Relaxed structures from a DFT study of Ru on Bi's site in Bi2Te3 (R-3m)

They can include metastable forms and reference structures, such as a clean host or a free molecule. Learned potentials proposed many of the starting structures, and made any amorphous part.

A periodic cell (Bi19RuTe30, charge -1), relaxed in r2SCAN+rVV10 with forces of up to 0.15 eV/Å left:
50
Lattice="-10.9873 3.8061 0 -2.1975 6.3435 -10.4599 -2.1975 -8.8809 -10.4599" pbc="T T T"
Bi -8.764 0.005 -18.884
Bi -13.192 0.019 -18.812
Te -10.99 -1.255 -17.086
Te -6.591 -1.284 -17.127
Te -13.173 2.537 -17.101
Te -4.359 -2.488 -14.259
Te -6.572 1.332 -14.275
Te -13.181 -2.506 -14.238
Te -8.76 -2.478 -14.248
Te -10.938 1.292 -14.168
Te -13.179 5.119 -14.226
Te -8.825 5.066 -14.232
Bi -10.984 -3.797 -12.498
Bi -6.567 -3.786 -12.505
Bi -13.175 0.002 -12.473
Bi -8.762 0.024 -12.526
Bi -4.4 0.013 -12.488
Bi -6.614 3.816 -12.475
Bi -10.986 3.866 -12.462
Bi -13.201 7.646 -12.478
Te -8.791 -5.092 -10.478
Te -10.971 -1.261 -10.49
Te -6.59 6.327 -10.457
Te -2.204 6.34 -10.463
Te -4.413 2.531 -10.443
Te -8.791 2.579 -10.443
Te -10.981 6.363 -10.434
Te -4.406 -4.828 -10.293
Te -6.351 -1.419 -10.293
Te -2.437 -1.371 -10.267
Ru -4.409 -2.556 -8.677
Bi -2.196 -6.314 -8.426
Bi -8.736 -2.538 -8.421
Bi -6.606 1.193 -8.392
Bi -2.226 1.221 -8.402
Bi -11.045 1.267 -8.422
Bi -4.395 5.046 -8.366
Bi -8.779 5.067 -8.352
Te -6.249 -3.647 -7.055
Te -2.561 -3.625 -7.041
Te -4.414 -0.435 -7.003
Te -8.846 -0.069 -6.643
Te -6.587 3.735 -6.617
Te -11.023 3.761 -6.646
Te -2.234 3.76 -6.623
Te -2.2 -1.211 -3.795
Te -4.367 2.537 -3.806
Te -8.769 2.568 -3.785
Bi -6.592 1.282 -2.019
Bi -2.207 1.281 -2.045

A periodic cell (Bi19RuTe30, charge +1, atomic moments summing to 1.6 μB), relaxed in r2SCAN+rVV10 with forces of up to 0.10 eV/Å left:
50
Lattice="-10.9873 3.8061 0 -2.1975 6.3435 -10.4599 -2.1975 -8.8809 -10.4599" pbc="T T T"
Te -4.41 -2.523 -20.905
Bi -8.759 -0.037 -18.909
Bi -13.171 0.018 -18.835
Te -10.964 -1.253 -17.109
Te -6.596 -1.298 -17.123
Te -13.183 2.533 -17.115
Te -4.36 -2.475 -14.275
Te -6.579 1.321 -14.258
Te -13.171 -2.495 -14.241
Te -8.765 -2.501 -14.25
Te -10.933 1.287 -14.2
Te -13.187 5.117 -14.234
Te -8.809 5.08 -14.232
Bi -10.983 -3.796 -12.479
Bi -6.571 -3.791 -12.538
Bi -13.181 -0.003 -12.519
Bi -8.798 0.011 -12.528
Bi -4.409 0.023 -12.474
Bi -6.606 3.795 -12.485
Bi -10.972 3.882 -12.508
Bi -13.193 7.628 -12.487
Te -8.782 -5.082 -10.474
Te -10.977 -1.256 -10.474
Te -4.41 2.53 -10.433
Te -8.781 2.565 -10.438
Te -11 6.34 -10.431
Te -6.588 6.346 -10.439
Te -4.396 -4.821 -10.3
Te -6.35 -1.43 -10.286
Te -2.451 -1.375 -10.223
Ru -4.396 -2.531 -8.653
Bi -2.204 -6.348 -8.441
Bi -8.753 -2.518 -8.41
Bi -6.627 1.214 -8.401
Bi -2.217 1.242 -8.372
Bi -11.032 1.28 -8.407
Bi -4.388 5.044 -8.362
Bi -8.784 5.055 -8.355
Te -6.249 -3.649 -7.037
Te -2.55 -3.634 -7.02
Te -4.426 -0.389 -6.946
Te -8.847 -0.057 -6.629
Te -6.591 3.722 -6.632
Te -11.011 3.769 -6.628
Te -2.206 3.766 -6.623
Te -2.198 -1.231 -3.814
Te -4.383 2.539 -3.819
Te -8.777 2.571 -3.772
Bi -2.212 1.256 -2.08
Bi -6.599 1.31 -2.011

A periodic cell (Bi19RuTe30, charge +3, atomic moments summing to 1.7 μB), relaxed in r2SCAN+rVV10:
50
Lattice="-10.9873 3.8061 0 -2.1975 6.3435 -10.4599 -2.1975 -8.8809 -10.4599" pbc="T T T"
Te -4.411 -2.53 -20.908
Bi -8.734 -0.076 -18.915
Bi -13.153 0.01 -18.834
Te -6.567 -1.298 -17.123
Te -10.942 -1.244 -17.1
Te -13.149 2.536 -17.124
Te -8.77 -2.527 -14.263
Te -4.36 -2.483 -14.302
Te -6.574 1.304 -14.267
Te -13.203 5.11 -14.257
Te -13.178 -2.508 -14.249
Te -10.938 1.268 -14.231
Te -8.806 5.091 -14.245
Bi -6.57 -3.814 -12.555
Bi -13.21 -0.02 -12.571
Bi -8.814 -0.016 -12.562
Bi -10.975 3.886 -12.552
Bi -10.988 -3.806 -12.475
Bi -4.417 0.028 -12.497
Bi -6.611 3.784 -12.484
Bi -13.211 7.62 -12.495
Te -8.765 -5.076 -10.473
Te -10.961 -1.242 -10.457
Te -4.419 2.52 -10.438
Te -8.784 2.566 -10.428
Te -11.024 6.32 -10.436
Te -6.599 6.336 -10.443
Te -4.37 -4.817 -10.268
Te -6.318 -1.408 -10.244
Te -2.475 -1.364 -10.17
Ru -4.388 -2.523 -8.585
Bi -2.187 -6.369 -8.456
Bi -8.778 -2.485 -8.432
Bi -6.627 1.249 -8.393
Bi -11.012 1.309 -8.408
Bi -4.374 5.04 -8.359
Bi -2.213 1.255 -8.336
Bi -8.772 5.056 -8.336
Te -6.264 -3.656 -7.054
Te -2.516 -3.64 -6.995
Te -4.442 -0.379 -6.916
Te -8.847 -0.036 -6.637
Te -6.578 3.748 -6.615
Te -11.009 3.78 -6.61
Te -2.188 3.798 -6.606
Te -2.232 -1.225 -3.826
Te -4.4 2.534 -3.829
Te -8.805 2.575 -3.77
Bi -2.234 1.254 -2.09
Bi -6.619 1.317 -2.004

A periodic cell (Bi19RuTe30, charge +3, atomic moments summing to 2.9 μB), relaxed in r2SCAN+rVV10:
50
Lattice="-10.9873 3.8061 0 -2.1975 6.3435 -10.4599 -2.1975 -8.8809 -10.4599" pbc="T T T"
Bi -8.749 -0.079 -18.913
Bi -13.159 -0.002 -18.84
Te -6.586 -1.304 -17.116
Te -10.954 -1.25 -17.099
Te -13.167 2.53 -17.14
Te -13.174 -2.497 -14.251
Te -8.757 -2.503 -14.271
Te -4.349 -2.47 -14.295
Te -6.56 1.321 -14.258
Te -10.936 1.285 -14.227
Te -13.194 5.118 -14.241
Te -8.804 5.084 -14.235
Bi -6.571 -3.804 -12.566
Bi -13.201 -0.008 -12.563
Bi -8.81 0.009 -12.556
Bi -10.969 -3.799 -12.494
Bi -4.413 0.033 -12.487
Bi -6.599 3.803 -12.472
Bi -10.968 3.884 -12.535
Bi -13.186 7.622 -12.483
Te -8.764 -5.073 -10.48
Te -10.964 -1.252 -10.463
Te -2.204 -8.845 -10.433
Te -4.412 2.532 -10.433
Te -8.786 2.565 -10.415
Te -11.018 6.322 -10.429
Te -6.597 6.334 -10.429
Te -4.385 -4.812 -10.275
Te -6.328 -1.42 -10.267
Te -2.474 -1.375 -10.189
Ru -4.384 -2.526 -8.598
Bi -2.213 -6.386 -8.463
Bi -8.789 -2.493 -8.443
Bi -6.629 1.231 -8.393
Bi -11.013 1.303 -8.406
Bi -4.392 5.027 -8.352
Bi -2.216 1.243 -8.34
Bi -8.786 5.05 -8.341
Te -6.269 -3.65 -7.065
Te -2.534 -3.638 -7.004
Te -4.444 -0.385 -6.907
Te -8.862 -0.048 -6.642
Te -6.596 3.729 -6.622
Te -11.019 3.769 -6.605
Te -2.193 3.775 -6.615
Te -2.212 -1.222 -3.801
Te -4.39 2.539 -3.83
Te -8.784 2.563 -3.778
Bi -2.219 1.258 -2.091
Bi -6.608 1.319 -2.005

A periodic cell (Bi19RuTe30, charge -3), relaxed in r2SCAN+rVV10 with forces of up to 0.16 eV/Å left:
50
Lattice="-10.9873 3.8061 0 -2.1975 6.3435 -10.4599 -2.1975 -8.8809 -10.4599" pbc="T T T"
Bi -13.157 -0.074 -18.914
Bi -8.74 0.052 -18.91
Te -10.985 -1.353 -17.162
Te -6.554 -1.277 -17.148
Te -13.195 2.477 -17.124
Te -10.612 1.366 -14.673
Te -8.688 -2.493 -14.29
Te -6.46 1.369 -14.308
Te -13.119 -2.418 -14.234
Te -4.303 -2.435 -14.193
Te -13.218 5.075 -14.209
Bi -8.759 0.098 -12.733
Bi -10.991 -3.72 -12.565
Bi -6.514 -3.792 -12.459
Bi -11.261 3.392 -12.546
Bi -6.658 3.892 -12.507
Bi -13.178 7.621 -12.477
Bi -4.423 0.043 -12.434
Bi -12.933 0.548 -12.405
Te -13.144 -5.062 -10.489
Te -8.768 -5.088 -10.452
Te -10.901 -1.215 -10.52
Te -8.814 2.515 -10.504
Te -10.995 6.264 -10.461
Te -6.556 6.347 -10.477
Te -4.423 2.562 -10.429
Te -4.378 -4.799 -10.253
Te -6.378 -1.447 -10.183
Te -2.646 -1.441 -10.053
Ru -4.472 -2.561 -8.516
Bi -2.162 -6.287 -8.441
Bi -8.785 -2.584 -8.414
Bi -6.649 1.177 -8.38
Bi -11.083 1.279 -8.407
Bi -2.253 1.253 -8.372
Bi -8.775 5.031 -8.438
Bi -4.378 5.068 -8.382
Te -6.326 -3.707 -6.941
Te -2.569 -3.651 -6.941
Te -4.46 -0.42 -6.911
Te -11.021 3.772 -6.659
Te -8.884 -0.079 -6.631
Te -6.577 3.751 -6.637
Te -2.209 3.785 -6.631
Te -6.587 -1.224 -3.806
Te -2.163 -1.184 -3.775
Te -8.767 2.57 -3.793
Te -4.321 2.59 -3.787
Bi -6.612 1.185 -2.079
Bi -2.107 1.373 -2.084

A periodic cell (Bi19RuTe30, atomic moments summing to 0.9 μB), relaxed in r2SCAN+rVV10 with forces of up to 0.13 eV/Å left:
50
Lattice="-10.9873 3.8061 0 -2.1975 6.3435 -10.4599 -2.1975 -8.8809 -10.4599" pbc="T T T"
Te -4.409 -2.524 -20.905
Bi -8.773 -0.003 -18.879
Bi -13.187 0.013 -18.821
Te -10.991 -1.255 -17.086
Te -6.597 -1.295 -17.126
Te -13.181 2.536 -17.115
Te -4.357 -2.49 -14.265
Te -6.578 1.328 -14.262
Te -13.18 -2.503 -14.238
Te -8.762 -2.495 -14.249
Te -10.942 1.292 -14.174
Te -13.179 5.121 -14.228
Te -8.823 5.079 -14.226
Bi -10.986 -3.797 -12.493
Bi -6.572 -3.794 -12.53
Bi -13.181 0.003 -12.482
Bi -8.782 0.021 -12.527
Bi -4.403 0.014 -12.491
Bi -6.61 3.815 -12.478
Bi -10.986 3.879 -12.473
Bi -13.192 7.64 -12.487
Te -8.787 -5.082 -10.472
Te -10.972 -1.262 -10.48
Te -6.588 6.334 -10.452
Te -4.406 2.53 -10.443
Te -8.779 2.565 -10.437
Te -10.987 6.356 -10.433
Te -4.417 -4.834 -10.29
Te -6.349 -1.426 -10.304
Te -2.426 -1.37 -10.262
Ru -4.403 -2.547 -8.672
Bi -2.206 -6.335 -8.435
Bi -8.735 -2.532 -8.415
Bi -6.612 1.198 -8.402
Bi -2.22 1.235 -8.401
Bi -11.036 1.279 -8.422
Bi -4.393 5.043 -8.37
Bi -8.777 5.07 -8.354
Te -6.247 -3.65 -7.029
Te -2.556 -3.624 -7.032
Te -4.409 -0.417 -6.971
Te -8.843 -0.061 -6.64
Te -6.59 3.72 -6.636
Te -11.016 3.765 -6.644
Te -2.228 3.762 -6.627
Te -2.197 -1.222 -3.802
Te -4.373 2.539 -3.812
Te -8.767 2.57 -3.779
Bi -2.207 1.27 -2.06
Bi -6.589 1.293 -2.008

A periodic cell (Bi19RuTe30, charge +2, atomic moments summing to 2.3 μB), relaxed in r2SCAN+rVV10:
50
Lattice="-10.9873 3.8061 0 -2.1975 6.3435 -10.4599 -2.1975 -8.8809 -10.4599" pbc="T T T"
Te -4.408 -2.524 -20.907
Bi -8.751 -0.076 -18.922
Bi -13.166 0.011 -18.837
Te -6.588 -1.301 -17.123
Te -10.957 -1.249 -17.103
Te -13.165 2.541 -17.13
Te -8.763 -2.509 -14.255
Te -4.352 -2.48 -14.294
Te -6.57 1.317 -14.26
Te -13.169 -2.498 -14.238
Te -10.934 1.279 -14.207
Te -13.19 5.119 -14.239
Te -8.809 5.08 -14.238
Bi -6.567 -3.807 -12.552
Bi -10.976 -3.801 -12.478
Bi -13.202 -0.007 -12.543
Bi -8.807 -0.001 -12.54
Bi -4.409 0.032 -12.495
Bi -6.603 3.794 -12.484
Bi -10.971 3.883 -12.521
Bi -13.191 7.634 -12.481
Te -8.77 -5.079 -10.475
Te -10.968 -1.247 -10.46
Te -4.413 2.524 -10.435
Te -8.784 2.566 -10.425
Te -11.007 6.331 -10.429
Te -6.596 6.335 -10.436
Te -4.386 -4.83 -10.291
Te -6.334 -1.415 -10.275
Te -2.47 -1.371 -10.199
Ru -4.406 -2.538 -8.622
Bi -2.208 -6.356 -8.449
Bi -8.786 -2.496 -8.442
Bi -6.622 1.234 -8.393
Bi -11.022 1.306 -8.405
Bi -4.384 5.037 -8.363
Bi -2.219 1.247 -8.347
Bi -8.781 5.053 -8.339
Te -6.271 -3.657 -7.071
Te -2.531 -3.636 -7.003
Te -4.434 -0.388 -6.926
Te -8.856 -0.044 -6.646
Te -6.583 3.735 -6.617
Te -11.015 3.776 -6.608
Te -2.2 3.782 -6.616
Te -2.205 -1.225 -3.809
Te -4.385 2.533 -3.826
Te -8.785 2.574 -3.771
Bi -2.213 1.257 -2.08
Bi -6.606 1.308 -2.012

A periodic cell (Bi37RuTe57, charge -1), relaxed in r2SCAN+rVV10:
95
Lattice="-4.3949 10.1496 -10.4599 -15.3822 3.8061 0 -4.3949 12.687 10.4599" pbc="T T T"
Bi -17.592 12.688 -8.441
Bi -13.19 12.707 -8.436
Bi -8.796 12.702 -8.444
Te -8.777 15.247 -6.753
Te -4.398 7.599 -6.749
Te -15.381 11.424 -6.743
Te -10.981 11.424 -6.746
Te -6.594 11.422 -6.747
Te -17.576 15.229 -6.742
Te -13.161 15.253 -6.747
Te -13.19 17.77 -3.758
Te -10.978 6.366 -3.729
Te -6.573 6.372 -3.702
Te -17.587 10.169 -3.714
Te -13.179 10.178 -3.732
Te -8.768 10.173 -3.711
Te -4.385 10.175 -3.723
Te -15.379 13.984 -3.706
Te -10.931 13.956 -3.702
Te -6.588 13.972 -3.723
Te -17.582 17.777 -3.704
Te -8.789 17.794 -3.738
Bi -13.174 5.084 -2.04
Bi -8.77 5.097 -2.025
Bi -4.375 5.157 -1.972
Bi -15.36 8.893 -2.039
Bi -10.969 8.904 -2.025
Bi -6.556 8.917 -1.997
Bi -17.561 12.704 -2.015
Bi -13.161 12.701 -2.004
Bi -8.757 12.703 -2.027
Bi -19.774 16.505 -2.008
Bi -15.388 16.506 -2.005
Bi -10.965 16.514 -2.008
Bi -6.592 16.519 -2.028
Bi -17.573 20.326 -2.028
Bi -13.183 20.321 -2.031
Bi -8.794 20.328 -2.042
Te -15.383 3.831 0
Te -10.985 3.815 -0.003
Te -6.59 3.817 -0.01
Te -2.188 3.818 -0.011
Te -13.18 7.615 -0.013
Te -8.787 7.621 -0.015
Te -15.361 11.417 -0.026
Te -10.978 11.432 -0.017
Te -13.169 15.239 -0.016
Te -8.799 15.228 -0.012
Te -10.979 19.038 -0.002
Te -19.782 19.053 -0.017
Te -15.381 19.058 -0.016
Te -21.982 22.847 -0.007
Te -13.192 22.84 -0.001
Te -17.585 22.853 0.001
Te -17.792 15.113 0.146
Te -4.393 7.878 0.154
Te -6.353 11.287 0.17
Ru -4.385 10.154 1.741
Bi -15.391 6.372 2.031
Bi -10.981 6.352 2.023
Bi -6.566 6.388 2.005
Bi -13.172 10.148 2.024
Bi -17.604 10.204 2.003
Bi -8.745 10.157 2.004
Bi -15.433 13.947 2.009
Bi -11.011 13.939 2.03
Bi -6.582 13.902 2.012
Bi -17.626 17.732 2.008
Bi -8.79 17.732 2.022
Bi -13.216 17.752 2.01
Bi -19.797 21.557 2.029
Bi -15.42 21.555 2.029
Bi -11.002 21.565 2.013
Te -6.239 9.082 3.379
Te -17.912 12.893 3.356
Te -19.774 16.093 3.352
Te -15.384 8.929 3.718
Te -10.951 8.879 3.712
Te -13.207 12.669 3.724
Te -8.779 12.679 3.718
Te -15.406 16.48 3.7
Te -11.002 16.487 3.713
Te -6.572 16.46 3.731
Te -17.608 20.284 3.734
Te -13.191 20.289 3.71
Te -15.398 11.449 6.733
Te -10.982 11.453 6.732
Te -6.602 11.459 6.726
Te -17.585 15.238 6.716
Te -13.183 15.243 6.733
Te -19.78 19.024 6.718
Te -8.795 15.328 6.792
Bi -15.382 13.979 8.427
Bi -10.983 13.991 8.452
Bi -6.585 13.993 8.451

A periodic cell (Bi37RuTe57, charge +1, atomic moments summing to 1.6 μB), relaxed in r2SCAN+rVV10:
95
Lattice="-4.3949 10.1496 -10.4599 -15.3822 3.8061 0 -4.3949 12.687 10.4599" pbc="T T T"
Bi -17.603 12.689 -8.438
Bi -13.206 12.686 -8.442
Bi -8.802 12.685 -8.437
Te -13.163 15.239 -6.76
Te -4.399 7.605 -6.744
Te -15.383 11.419 -6.749
Te -10.993 11.411 -6.746
Te -6.595 11.415 -6.743
Te -17.584 15.234 -6.748
Te -8.778 15.23 -6.75
Te -13.18 17.781 -3.774
Te -10.984 6.365 -3.733
Te -6.584 6.365 -3.728
Te -17.578 10.165 -3.744
Te -13.167 10.159 -3.733
Te -8.774 10.169 -3.725
Te -4.4 10.171 -3.745
Te -15.373 13.971 -3.733
Te -10.96 13.969 -3.707
Te -6.592 13.979 -3.733
Te -17.596 17.783 -3.733
Te -8.796 17.789 -3.735
Bi -17.566 12.692 -2.069
Bi -8.797 12.716 -2.066
Bi -19.785 16.516 -2.051
Bi -15.367 16.523 -2.057
Bi -13.172 5.087 -2.044
Bi -8.782 5.102 -2.027
Bi -4.384 5.093 -2.038
Bi -15.358 8.886 -2.045
Bi -10.966 8.889 -2.027
Bi -6.578 8.9 -2.031
Bi -13.173 12.677 -2.007
Bi -10.96 16.529 -1.999
Bi -6.585 16.533 -2.026
Bi -17.592 20.338 -2.031
Bi -13.168 20.334 -2.034
Bi -8.777 20.332 -2.041
Te -0.011 0.021 -0.003
Te -10.987 3.822 -0.002
Te -6.582 3.841 -0.002
Te -2.202 3.818 -0.016
Te -13.185 7.621 -0.013
Te -8.779 7.628 -0.008
Te -15.376 11.418 -0.032
Te -10.967 11.431 -0.003
Te -13.197 15.226 -0.007
Te -8.8 15.221 -0.005
Te -19.793 19.045 -0.019
Te -15.401 19.041 -0.012
Te -10.991 19.036 0.001
Te -21.99 22.846 -0.007
Te -17.588 22.849 -0.007
Te -13.2 22.836 -0.001
Te -17.811 15.103 0.131
Te -4.391 7.904 0.161
Te -6.361 11.289 0.174
Ru -4.411 10.165 1.716
Bi -11.003 6.347 2.014
Bi -15.408 6.363 2.028
Bi -6.575 6.352 2
Bi -13.21 10.148 2.019
Bi -17.617 10.176 1.995
Bi -8.791 10.162 2.011
Bi -6.603 13.925 2.013
Bi -15.417 13.963 2
Bi -11.019 13.959 2.036
Bi -17.599 17.745 1.989
Bi -8.801 17.745 2.032
Bi -13.205 17.764 2.025
Bi -19.812 21.558 2.027
Bi -15.409 21.561 2.032
Bi -11.007 21.564 2.025
Te -6.265 9.075 3.409
Te -17.926 12.886 3.368
Te -19.781 16.105 3.378
Te -15.401 8.922 3.716
Te -10.975 8.891 3.711
Te -13.234 12.683 3.72
Te -8.795 12.689 3.719
Te -15.403 16.487 3.703
Te -11.004 16.5 3.727
Te -6.584 16.473 3.736
Te -17.614 20.259 3.714
Te -13.196 20.29 3.721
Te -15.406 11.461 6.73
Te -10.995 11.455 6.734
Te -6.597 11.451 6.714
Te -17.589 15.239 6.718
Te -13.19 15.255 6.735
Te -19.786 19.021 6.713
Te -8.803 15.295 6.759
Bi -15.381 13.988 8.427
Bi -11.001 13.974 8.448
Bi -6.574 13.985 8.442

A periodic cell (Bi37RuTe57, atomic moments summing to 0.9 μB), relaxed in r2SCAN+rVV10:
95
Lattice="-4.3949 10.1496 -10.4599 -15.3822 3.8061 0 -4.3949 12.687 10.4599" pbc="T T T"
Bi -17.596 12.688 -8.442
Bi -13.198 12.7 -8.433
Bi -8.802 12.69 -8.439
Te -13.162 15.249 -6.751
Te -8.775 15.236 -6.754
Te -4.397 7.604 -6.748
Te -15.387 11.424 -6.743
Te -10.986 11.42 -6.741
Te -6.593 11.419 -6.747
Te -17.573 15.23 -6.745
Te -13.185 17.776 -3.763
Te -10.985 6.363 -3.727
Te -6.581 6.374 -3.708
Te -17.59 10.164 -3.722
Te -13.175 10.17 -3.727
Te -8.772 10.167 -3.714
Te -4.398 10.17 -3.735
Te -15.373 13.98 -3.711
Te -10.951 13.964 -3.706
Te -6.592 13.974 -3.73
Te -17.586 17.786 -3.712
Te -8.794 17.788 -3.731
Bi -13.178 5.085 -2.037
Bi -8.781 5.099 -2.022
Bi -4.384 5.132 -1.992
Bi -15.362 8.888 -2.04
Bi -10.971 8.895 -2.021
Bi -6.568 8.912 -2.013
Bi -17.565 12.698 -2.04
Bi -13.171 12.696 -2.004
Bi -8.78 12.713 -2.047
Bi -19.78 16.515 -2.031
Bi -15.379 16.519 -2.023
Bi -10.967 16.523 -2.005
Bi -6.589 16.522 -2.025
Bi -17.58 20.334 -2.026
Bi -13.184 20.326 -2.022
Bi -8.792 20.328 -2.036
Te -0.007 0.02 0
Te -10.988 3.818 -0.002
Te -6.591 3.825 -0.001
Te -2.196 3.82 -0.007
Te -13.183 7.618 -0.011
Te -8.781 7.625 -0.008
Te -15.37 11.417 -0.028
Te -10.969 11.431 -0.008
Te -13.186 15.235 -0.011
Te -8.798 15.222 -0.007
Te -19.785 19.05 -0.016
Te -10.989 19.034 0.004
Te -15.397 19.051 -0.009
Te -21.988 22.844 -0.006
Te -13.198 22.837 0
Te -17.591 22.854 0.004
Te -4.388 7.872 0.147
Te -17.802 15.113 0.127
Te -6.356 11.296 0.169
Ru -4.395 10.151 1.721
Bi -15.392 6.362 2.03
Bi -10.986 6.352 2.017
Bi -6.566 6.371 2.005
Bi -17.607 10.186 1.991
Bi -13.183 10.15 2.021
Bi -8.765 10.169 2.009
Bi -6.594 13.921 2.007
Bi -15.435 13.954 1.994
Bi -11.019 13.95 2.033
Bi -17.622 17.736 2.004
Bi -8.798 17.741 2.027
Bi -13.218 17.758 2.025
Bi -19.799 21.56 2.029
Bi -15.419 21.557 2.035
Bi -11.006 21.564 2.019
Te -6.252 9.082 3.394
Te -17.924 12.882 3.371
Te -19.794 16.098 3.366
Te -15.392 8.925 3.709
Te -10.961 8.886 3.709
Te -13.227 12.679 3.717
Te -8.79 12.692 3.717
Te -15.414 16.476 3.707
Te -11.005 16.495 3.722
Te -6.579 16.464 3.73
Te -17.611 20.277 3.73
Te -13.196 20.293 3.721
Te -15.404 11.454 6.735
Te -10.985 11.454 6.736
Te -6.609 11.454 6.73
Te -17.594 15.238 6.724
Te -13.192 15.247 6.738
Te -19.788 19.022 6.721
Te -8.803 15.316 6.787
Bi -15.386 13.983 8.432
Bi -6.587 13.983 8.449
Bi -10.995 13.984 8.452

A periodic cell (Bi37RuTe57, charge +2, atomic moments summing to 2.3 μB), relaxed in r2SCAN+rVV10:
95
Lattice="-4.3949 10.1496 -10.4599 -15.3822 3.8061 0 -4.3949 12.687 10.4599" pbc="T T T"
Bi -17.599 12.681 -8.436
Bi -13.211 12.682 -8.439
Bi -8.807 12.67 -8.433
Te -13.17 15.233 -6.753
Te -4.397 7.606 -6.739
Te -15.383 11.407 -6.747
Te -10.993 11.409 -6.738
Te -6.593 11.411 -6.738
Te -17.578 15.228 -6.745
Te -8.776 15.218 -6.75
Te -13.18 17.777 -3.782
Te -10.984 6.363 -3.733
Te -6.589 6.371 -3.726
Te -17.576 10.163 -3.748
Te -13.163 10.153 -3.737
Te -8.775 10.162 -3.727
Te -4.398 10.166 -3.745
Te -15.372 13.964 -3.729
Te -10.962 13.971 -3.711
Te -6.585 13.974 -3.729
Te -17.593 17.777 -3.736
Te -8.793 17.794 -3.746
Bi -13.172 5.094 -2.052
Bi -17.568 12.692 -2.067
Bi -8.803 12.719 -2.074
Bi -15.375 16.516 -2.058
Bi -8.786 5.097 -2.019
Bi -4.384 5.082 -2.047
Bi -15.356 8.896 -2.048
Bi -10.964 8.885 -2.022
Bi -6.581 8.894 -2.041
Bi -13.172 12.665 -2.01
Bi -19.779 16.51 -2.048
Bi -10.961 16.541 -2.017
Bi -6.576 16.529 -2.028
Bi -17.589 20.338 -2.033
Bi -13.163 20.337 -2.045
Bi -8.764 20.326 -2.04
Te -0.01 0.019 -0.002
Te -10.987 3.818 -0.004
Te -6.581 3.843 0.005
Te -2.201 3.83 -0.006
Te -13.183 7.613 -0.018
Te -8.776 7.628 0
Te -15.373 11.419 -0.031
Te -10.959 11.427 0.003
Te -13.191 15.22 -0.002
Te -8.793 15.211 0.003
Te -19.792 19.043 -0.024
Te -15.392 19.044 -0.014
Te -10.992 19.034 -0.001
Te -21.99 22.844 -0.01
Te -13.198 22.838 -0.003
Te -17.594 22.854 -0.012
Te -17.797 15.102 0.141
Te -4.403 7.914 0.176
Te -6.344 11.267 0.197
Ru -4.404 10.163 1.784
Bi -15.4 6.342 2.03
Bi -11.006 6.342 2.008
Bi -6.586 6.34 2.008
Bi -17.632 10.13 1.973
Bi -13.213 10.156 2.008
Bi -8.803 10.152 2.028
Bi -6.625 13.932 2.003
Bi -15.389 13.991 1.991
Bi -11.019 13.957 2.047
Bi -17.567 17.76 1.976
Bi -13.191 17.773 2.034
Bi -8.808 17.756 2.03
Bi -19.805 21.554 2.019
Bi -15.404 21.567 2.034
Bi -11.002 21.567 2.029
Te -6.282 9.062 3.44
Te -17.914 12.88 3.36
Te -19.773 16.13 3.377
Te -15.415 8.92 3.694
Te -10.991 8.887 3.717
Te -13.233 12.681 3.723
Te -8.795 12.692 3.729
Te -15.396 16.497 3.711
Te -11.002 16.501 3.735
Te -6.594 16.459 3.719
Te -17.61 20.261 3.713
Te -13.197 20.296 3.724
Te -15.399 11.452 6.725
Te -10.991 11.455 6.731
Te -6.584 11.451 6.702
Te -17.6 15.231 6.699
Te -13.188 15.257 6.735
Te -19.784 19.03 6.709
Te -8.799 15.289 6.758
Bi -15.379 13.985 8.415
Bi -10.998 13.971 8.448
Bi -6.561 13.966 8.424
